RPA@r²SCAN run on PdCuIn2 in Fm-3m finished: E_form = -0.3 eV/atom
vdW-DF-C09 run on Sr2LaTaO6 in R-3 (remark: doubtful) finished: hole conductivity effective mass (directional harmonic mean) = 2.901 m_e
DFT-LDA run on Zn3PI3 in Pm finished: hole conductivity effective mass (directional harmonic mean) = 0.692 m_e
HSE run on Zn2SiO4-III in Pnma finished: volume = 13 Å³/atom [experiment: Zn2SiO4 (R-3): volume = 12.52 Å³/atom (diffraction)]